Task: estimate the HSE06 result for MgCdCu4O6 (space group Pmm2).
Answer: ΔH_f -0.9 eV/atom

Q: What does r2SCAN+D3(BJ) give for RbSc2Cl7 (space group Cmmm) (remark: without LO-TO splitting)?
A: The ω_max(Γ) is 309 1/cm.

Q: What does optB88-vdW give for half-Heusler TiCoSb (space group F-43m)?
A: The atomic volume is 17 A^3/atom.

Q: What does PET-MAD-S 1.6+D3(BJ) (machine-learned potential) give for Sr2TiO4 (space group Pbam)?
A: The Voigt–Reuss–Hill shear modulus is 67.17 GPa, the E_VRH is 171.4 GPa, the Poisson's ratio (Voigt–Reuss–Hill average) is 0.276, the v_L (polycrystal) is 6.587 km s⁻¹, the polycrystalline shear wave velocity is 3.667 km s⁻¹ and the θ_D from the mean sound velocity is 508.9 K.

Q: What does HSE06 give for Ta2WSiC4 (space group P3m1) (-1.6% biaxial strain in the (0001) plane) (remark: without LO-TO splitting)?
A: The ω_max(Γ) is 767 1/cm.

Task: estimate the OFR2 result for HfInS2 (space group R-3m).
Answer: density of states within about 0.2 eV of the Fermi energy 0.412 states/eV per atom and average v_F 5.783 10⁵ m/s

Task: estimate the r²SCAN result for MgZn7O8 (space group P3m1) (+3% biaxial strain in the (0001) plane, other dimensions held).
Answer: elastic strain energy 20.85 meV per atom and average of the two in-plane principal stresses (tension taken as positive) 8.871 GPa

Q: What does HISS give for CaAgP (space group P63/mmc)?
A: The atomic volume is 21 A^3/atom.
Experimentally, CaAgP (P-62m) has a volume of 19.93 Å³/atom (diffraction).

Q: What does r2SCAN+D4 give for HgMg3Te4 (space group Amm2)?
A: The atomic volume is 34 A^3/atom.

Q: What does r2SCAN+SOC give for Ag2CdZn3AlGaS8 (space group P1) (remark: doubtful: it includes the strain energy of another functional's geometry)?
A: The ΔE_mix vs. P1 Ag2CdZn3Ga2S8 and P1 Ag2CdZn3Al2S8 is 0.322 meV per atom.

Task: estimate the RS-DDH result for SrThCl6 (space group R-3) (+1.5% shear strain between [11-20] and [0001]) (remark: doubtful: the k-points may have missed a band edge, or a crossing of bands).
Answer: calculated minimum vertical band gap 8.287 eV

Q: What does LDA give for Ru5Pb3 (space group Cmmm)?
A: The total magnetic moment per atom is 0.1 μB/atom.

Task: estimate the PBEsol+D3 result for CsK4CuO2Se (space group P4/mmm) (-1.5% uniaxial strain along [001]).
Answer: atomic volume 28 A^3/atom

Q: What does PBEsol give for Ca3ZnO4 (space group Pm-3m)?
A: The density is 4.077 g/cm^3, the mean nearest-neighbour (NN) spacing is 2.334 Å, the cell length a is 4.667 Å, the mean interatomic distance between calcium and its 6 nearest neighbouring atoms is 2.334 Å and the mean interatomic distance between zinc and its 6 nearest neighbouring atoms is 2.334 Å.

Q: What does r2SCAN-L give for D03 Mg3La?
A: The density of states within about 0.2 eV of the Fermi energy is 0.470 states/eV per atom and the average v_F is 5.810 10⁵ m/s.

Task: estimate the MACE-MPA-0 (machine-learned potential) result for MgGe2 (space group R-3m).
Answer: atomic volume 21 A^3/atom